First-principles data

| formula | space group | case | method | remark | result | measured |
|---|---|---|---|---|---|---|
| ordered Al0.5In0.5N | P3m1, #156 | - | GW (G₀W₀@PBE) | - | calculated lowest direct bandgap 1.913 eV | Al0.5In0.5N (alloy, wurtzite, P63mc): optical gap = 2.56 eV (film, sputtered on sapphire, degenerate n-type 10^20-10^21 cm-3, Burstein-Moss shifted) |
| GaBSb2 | P3m1 | - | PBEsol | - | density of states within about 0.2 eV of the Fermi energy 0.100 states/eV per atom | - |
| Rb2Y2S3O | Pm, #6 | - | MS2 | doubtful | effective mass of electrons 0.63 m_e | - |
| anti-CdI2-type tantalum hemicarbide | - | - | PBE | - | density of states within about 0.2 eV of the Fermi energy 0.240 states/eV per atom; mean Fermi velocity ⟨vF⟩ 4.055 10⁵ m/s; intraband plasma frequency ωp (isotropic average) 3.549 eV; ab-plane unscreened plasma frequency 3.409 eV; Drude plasma energy ħω_p along the c axis 3.815 eV; orientation-averaged ρλ product 22.98 10⁻¹⁶ Ω m² | - |
| CaCu5-type YCu5 | - | biaxial ε∥ = -1%, (0001) plane | LDA | - | energy relative to the unstrained structure 1.888 meV per atom; average of the two in-plane principal stresses (tension taken as positive) -2.086 GPa | - |
| Ti3VSi4 | Pmmm, #47 | - | PW91 | - | density of states within about 0.2 eV of the Fermi energy 0.644 states/eV per atom | - |
| NaLaSn2O6 | I-42m, #121 | biaxial ε∥ = -1%, (110) plane | MACE-MPA-0 (machine-learned potential) | - | energy relative to the unstrained structure 2.461 meV per atom; average of the two in-plane principal stresses (tension taken as positive) -3.023 GPa | - |
| TiTaRu2 | P4/mmm, #123 | biaxial ε∥ = +1%, (110) plane | AM05 | - | cell volume per atom 15 Å³/atom | - |
| V3C2F | P-4m2, #115 | - | PET-OMat-S (machine-learned potential) | - | compression modulus 153 GPa | - |
| RbOs2O6 beta-pyrochlore | - | biaxial ε∥ = +2%, (001) plane | PBEsol | - | calculated density 7.042 g/cm³; average distance from each atom to its closest neighbor 2.045 Å; shortest bond length from Rb to its first coordination sphere 3.096 Å; maximum distance from Rb to its first-shell neighbors 3.218 Å; strain component in the direction normal to (001) -1.589 % | - |
| La2OSe2 | Pnma | on the lattice of Gd2OSe2 | PBEsol | - | average distance from each atom to its closest neighbor 2.546 Å; mean radius of the first coordination shell around the lanthanum site 2.356 Å | - |
| zinc-blende CdSe | F-43m | - | SevenNet-l3i5 (machine-learned potential) | - | VRH shear modulus G 13.74 GPa; aggregate Young's modulus Y (VRH) 37.39 GPa; C11 55.41 GPa; C12 39.18 GPa; C44 19.56 GPa | CdSe (F-43m): Young's modulus = 53 GPa (film, on GaSb (211)B substrate, nanoindentation); CdSe (P63mc): shear modulus = 15.29 GPa (polycrystal, 295 K, from pulse-echo speeds of sound) |